crystal	symmetry	case	measured	method	remark	result
Mg₂STe	P4/mmm, No. 123	-	-	SevenNet-l3i5 (machine-learned potential)	-	B0 55 GPa
Ga2TeSe	P4/mmm	-	-	PET-MAD-S 1.6 (machine-learned potential)	without LO-TO splitting	highest-frequency Γ mode without LO–TO splitting 122 cm^-1
PbGe2Si5	R3m	-	-	SevenNet-0 (machine-learned potential)	-	ΔEf 0.19 eV/atom
Ca₆CdSr	P4/mmm, No. 123	(001) in-plane biaxial strain of +1.6%	-	PBEsol	-	V/N 37.8 Å3/atom
AlBiO₃	R3m, No. 160	-	AlBiO3 (perovskite, R3c): density 8.201 g/cm³ (from unit-cell volume)	PBE	-	length of lattice vector a 5.421 Å; lattice parameter c 6.803 Å; theoretical density 8.171 g/cm3; nearest-neighbor distance averaged over all atoms 1.958 Å; shortest Al nearest-neighbour distance 1.878 Å; d_max from Al to its first coordination shell 2.002 Å
MgO₂Sn	P4/nmm, No. 129	-	-	LDA	-	ΔEf -1.89 eV/atom
cubic SrF2	Fm-3m	+1% biaxial strain in the (110) plane	unstrained SrF2 (fluorite, Fm-3m): density 4.277 g/cm³ (298 K, X-ray)	PBEsol	-	theoretical density 4.300 g/cm3; nearest-neighbor distance averaged over all atoms 2.497 Å; shortest F nearest-neighbour distance 2.497 Å; d_max from F to its first coordination shell 2.517 Å; ε⊥ (normal to the (110) plane) -0.850 %
Te (tellurium)	C2/m, No. 12	pressurized to 0.5 GPa	Te (hexagonal, P3121) at ambient pressure: band gap 0.33 eV	MS2	-	calculated Eg 0.00 eV
Li₃Bi (lithium bismuthide)	P6₃/mmc, No. 194	uniaxial strain ε = -2.4% along [0001]	unstrained Li3Bi (Fm-3m): band gap 0.7 eV (thermal gap)	PBE0	-	calculated Eg 1.54 eV
HfZr3CN3	R3m	+1.5% uniaxial strain along [1-100], other dimensions held	-	r2SCAN	-	nearest-neighbor distance averaged over all atoms 2.282 Å; shortest C nearest-neighbour distance 2.297 Å; d_max from C to its first coordination shell 2.321 Å
Tl2ZnI4	P21	-	volume 38.66 Å³/atom (diffraction)	PBE	-	V/N 43.2 Å3/atom
BaO₆SrZr₂	Amm2, No. 38	-	-	PBEsol	-	ΔEf -3.36 eV/atom
Ni3Zn3Ge2	Pmm2	-	-	vdW-DF-C09	-	near-Fermi-level density of states (DOS, window half-width ≈ 0.2 eV) 0.402 states/eV per atom
ReTe₂ (rhenium ditelluride)	P3̄m1, No. 164	-	-	rVV10	-	magnetization M 0.35 μB/atom
CoFe	Cmmm	at 2 GPa	CoFe (Pm-3m) at ambient pressure: ordered moment 2.9 μB (for Fe)	PBE	-	near-Fermi-level density of states (DOS, window half-width ≈ 0.2 eV) 0.757 states/eV per atom; mean Fermi speed 4.092 10⁵ m/s; degree of spin polarisation around EF -59.73 %; largest single-site spin moment (m_max) 2.658 Bohr magnetons
SnTe₄W	P3m1, No. 156	pressurized to 4.5 GPa	-	WC+SOC	doubtful: the result may have an error that comes from the set-up or the analysis	near-Fermi-level density of states (DOS, window half-width ≈ 0.2 eV) 0.601 states/eV per atom
AsAuLi₂Te₄	P4̄2m, No. 111	(110) in-plane biaxial strain of -2.4%	-	PBEsol	-	ε⊥ (normal to the (110) plane) 3.138 %
ψ-Au₃In₂	-	uniaxial strain ε = +0.5% along [112̄0]	-	PBE	-	near-Fermi-level density of states (DOS, window half-width ≈ 0.2 eV) 0.296 states/eV per atom; energy difference ΔE with respect to the unstrained lattice 0.020 meV per atom; uniaxial stress (tension positive) 0.009 GPa
beta-lithium aluminide	Fd3̄m, No. 227	(111) in-plane biaxial strain of -1%	-	MACE-MPA-0 (machine-learned potential)	-	energy difference ΔE with respect to the unstrained lattice 1.347 meV per atom; average in-plane stress (tensile positive) -1.381 GPa
BaFe₂O₆Ti	R3, No. 146	uniaxial strain ε = +2% along [0001]	-	r2SCAN	-	mh* (harmonic average over directions) 1.699 m0; largest single-site spin moment (m_max) 3.953 Bohr magnetons; energy difference ΔE with respect to the unstrained lattice 2.680 meV per atom; uniaxial stress (tension positive) 3.867 GPa
Ba2WReO6	Fm-3m	-	-	SCAN	-	near-Fermi-level density of states (DOS, window half-width ≈ 0.2 eV) 0.349 states/eV per atom
Pt (platinum)	-	-	C11 347 GPa (fcc), Poisson's ratio 0.39, longitudinal speed of sound 3.96 km/s (298 K)	PBEsol	doubtful	C11 349.6 GPa; Poisson's ratio from the Hill-averaged bulk and shear moduli 0.396; vL (polycrystal) 4.144 km/s
AgInTe₂ (silver indium telluride)	R3m, No. 160	(112̄0) in-plane biaxial strain of -0.8%	unstrained AgInTe2 (I-42d): band gap 0.96 eV	AM05	-	calculated Eg 0.00 eV
RbFeMo₂O₈ (rubidium iron molybdate)	P3̄m1, No. 164	-	-	LDA	-	magnetization M 0.08 μB/atom